Simulation summary

formula & symmetry & method & calculated energy gap [eV] & lab value \\
\hline
SrLuScO₄ & Cmc2₁, #36 & DD-r2SCANH with spin-orbit coupling & 5.60 & - \\
Rb2Hf3O7 & P2/m & HSE & 5.80 & - \\
LiSc₂Tc & Fm3̄m, #225 & r²SCAN & 0.00 & - \\
SnI₃Cl₃ & P1̄, #2 & HSE & 2.20 & - \\
CaGaBr₃ & R3c, #161 & optB86b-vdW & 3.54 & - \\
HBr phase III & Cmc21 & HSE & 5.99 & - \\
CaZrF₆ & P1̄, #2 & HSE & 8.63 & - \\
Rb2WO4 & C2/m & HSE & 6.17 & - \\
Li₂SrSn₂Te₄ & R3̄m, #166 & r²SCAN & 1.46 & - \\
orthorhombic CuS & Cmcm & r2SCAN+rVV10 & 0.00 & - \\
Ag₂GaSe₂I & Cc, #9 & r2SCAN+rVV10 & 1.02 & - \\
BaMgH₂F₂ & Cmc2₁, #36 & DD-r2SCANH with spin-orbit coupling & 5.26 & - \\
Pb₃(CN₂)S₂ & C2/m, #12 & HSE & 2.18 & - \\
Pb(N₃)Cl & P2₁/m, #11 & r2SCAN+rVV10 & 3.18 & - \\
KGa3 & I-4m2 & r²SCAN & 0.42 & - \\
Ba3CaMoO7 & P2/m & HSE & 2.97 & - \\
BiCuO₂ & R3̄m, #166 & HSE & 1.72 & - \\
ZrCuSiP & P4/nmm, #129 & r²SCAN & 0.00 & - \\
Tl₂MnVI₆ & Fm3̄m, #225 & HSE & 2.49 & - \\
BN & Fm3̄m, #225 & HSE & 2.19 & BN (hexagonal, P63/mmc): band gap 5.95 eV (single crystal, direct) \\
cubic Sb₂O₃ & - & HSE & 4.14 & optical gap 4.0 eV (roughly, for indirect transitions, at an unstated temperature, by optical measurements) \\
NaCu3Sb5 & P6/mmm & r²SCAN & 0.00 & - \\
Sr₇H₁₂Br₂ & P6̄, #174 & r²SCAN & 4.27 & - \\
Rb₂KH₂(BH₄) & P3m1, #156 & HSE & 4.54 & - \\